Computed values

formula, symmetry, case, functional, remark, result, experimental value
SiO₂, Fddd, +1% axial strain in the [100] direction, GGA-PBE, -, mean electron effective mass 0.55 m_e, "SiO2 (amorphous): electron mass 0.5 m_e (film, tunnelling effective mass, thermally grown thin oxide, Fowler-Nordheim tunnelling)"
In₂CS, R3m, under biaxial strain of +1% in the (0001) plane, GGA-PBEsol, -, strain normal to the (0001) plane -0.534 %, -
TiSnS4, I-4, -3% uniaxial strain along [001], LDA, -, mean transverse strain 1.641 %, -
Al2PAs, Cm, -, PBEsol+D3(BJ), -, hole mass (harmonic mean over directions) 0.282 m_e, -
ordered Sc₀.₅Ga₀.₅N, Fd-3m, -, PET-OMAD-S (machine-learned potential), -, volume 10 Å³/atom, -
CaCdZnSb₂, P3m1, under biaxial strain of +2% in the (0001) plane, SevenNet-0 (machine-learned potential), -, volume 28 Å³/atom, -
ordered Sn₀.₂₅Si₀.₇₅O₂, Cmmm, -, GLLB-SC, -, mean electron effective mass 0.39 m_e, -
TiWRu2, P4/mmm, -3% biaxial strain in the (001) plane, r²SCAN, -, volume 14 Å³/atom, -
AuInTe2, P3m1, -, PET-OMat-S (machine-learned potential), -, lowest optical phonon at the zone centre (negative if imaginary) 21.72 cm⁻¹, -
LiMnRhO4, Imma, "+2% uniaxial strain along [100], other dimensions held", PET-OMat-S (machine-learned potential), -, "energy relative to the unstrained cell 2.621 meV/atom; uniaxial stress, positive in tension 3.802 GPa", -
ordered W₀.₇₅Mo₀.₂₅, Cmmm, -, EAM (force field), -, volume 16 Å³/atom, -
ScYAl₂As₄, I4/mmm, -, SevenNet-0 (machine-learned potential), -, volume 21 Å³/atom, -
ordered Ge₁.₅Si₁.₅N₄, Cc, -, GGA-PBEsol, -, shortest distance from N to its first shell of neighbours 1.737 Å; longest distance from N to its first shell of neighbours 1.864 Å, -
ordered MoS₀.₅Te₁.₅, P3m1, -, LDA, doubtful: the gap is so narrow that the bands may be inverted, mean electron effective mass 0.82 m_e, -
EuCo₆Si₆, Immm, -, PBE+U, -, volume 13 Å³/atom, -
TiGeSi₂O₈, P3m1, -, LDA, -, calculated band gap 4.4 eV, -
CaZnF₄, Cmmm, -, GGA-PBEsol, -, shear modulus (Hill average) 28.87 GPa; Young's modulus (Hill average) 78.12 GPa, -
ordered Hf₀.₇₅Zr₀.₂₅O₂, I-42m, under biaxial strain of -1.2% in the (100) plane, GGA-PBE, -, lattice constant c 10.36 Å; density 9.419 g/cm³; mean distance to the nearest neighbour 2.065 Å; shortest distance from O to its first shell of neighbours 2.062 Å; longest distance from O to its first shell of neighbours 2.079 Å; strain normal to the (100) plane 0.477 %, -
LiSbS₂, Pmmm, -, LDA, -, lowest optical phonon at the zone centre (negative if imaginary) -82.75 cm⁻¹, -
RbLiS, P4/nmm, -, GGA-PBEsol, -, mean electron effective mass 0.32 m_e, -
ordered NiGe₀.₅Si₀.₅, Pmn2₁, under biaxial strain of +1% in the (010) plane, vdW-DF-C09, -, "density of states within about 0.2 eV of the Fermi level 0.301 states/eV per atom; energy relative to the unstrained cell 1.806 meV/atom; mean in-plane stress, positive in tension 2.366 GPa", -
NiAs-type AlAs, -, -, WC, -, volume 18 Å³/atom, AlAs (F-43m): volume 22.67 Å³/atom (diffraction)
Ni3Ag3Al2, Pmm2, -2% biaxial strain in the (001) plane, GGA-PBE, -, "density of states within about 0.2 eV of the Fermi level 0.523 states/eV per atom; energy relative to the unstrained cell 6.410 meV/atom; mean in-plane stress, positive in tension -3.683 GPa", -
Ta₃VO₈, P2/m, under biaxial strain of +2% in the (001) plane, GGA-PBE, -, calculated band gap 0.0 eV, -